Task: estimate the r2SCAN result for Cu4CdHgI8 in No. 38.
Answer: effective mass of electrons 0.30 m₀

Q: What does r2SCAN give for Mg2Hf2SnO8 in No. 12?
A: The cell volume per atom is 13 Å³/atom.

Q: What does PET-OMat-S (machine-learned potential) give for Cr4Al in No. 87?
A: The Voigt–Reuss–Hill shear modulus is 102.7 GPa, the E_Hill is 261.0 GPa, the elastic constant C11 is 320.2 GPa, the elastic constant C12 is 118.3 GPa, the elastic constant C13 is 124.8 GPa and the elastic constant C33 is 334.2 GPa.

Task: estimate the PBEsol result for Cu3Ag6In2 in No. 12 (cell parameters taken from Au3Ag6In2).
Answer: bulk modulus K 69 GPa

Q: What does r2SCAN give for Zr3Pd4As4 in No. 121 (cell parameters taken from Zr3Pd4Sb4)?
A: The average distance from each atom to its closest neighbor is 2.689 Å and the average nearest-neighbor distance at the 4-coordinate As site is 2.738 Å.

Task: estimate the N12 result for TiV3Co4Ge4 in No. 6.
Answer: DOS within ~0.4 eV of EF 0.902 states/eV per atom

Q: What does PBEsol give for Co3GeSi in No. 63 (-0.8% isotropic strain within the (001) plane)?
A: The maximum distance from Si to its first-shell neighbors is 2.369 Å and the strain along the (001) plane normal is 0.672 %.

Q: What does LDA (VWN) give for Cu3Ga in Fm-3m (on the lattice of Co3Ga)?
A: The DOS within ~0.2 eV of EF is 0.256 states/eV per atom and the mean carrier speed at the Fermi energy is 12.03 10⁵ m/s.

Q: What does PBEsol+U+SOC give for NaCrSe2 in No. 164?
A: The hole conductivity effective mass (directional harmonic mean) is 0.440 m₀, the largest local spin magnetic moment μ_spin is 3.365 Bohr magnetons and the maximum absolute local orbital moment is 0.003 Bohr magnetons.
Experimentally, NaCrSe2 (R-3m) has an ordered moment of 2.36 μB (for Cr, powder neutron diffraction).

Task: estimate the WC result for rock-salt InN in Fm-3m.
Answer: cell volume per atom 13 Å³/atom
When InN (P63mc) is measured, the volume is 15.39 Å³/atom (diffraction).

Task: estimate the PET-MAD-S 1.6 (machine-learned potential) result for Be2HgZnTeSe3 in No. 8 (+1.6% isotropic strain within the (001) plane).
Answer: cell volume per atom 23 Å³/atom

Q: What does PBEsol give for In2AlAs2Sb in No. 164 (-0.5% isotropic strain within the (0001) plane)?
A: The cell volume per atom is 23 Å³/atom.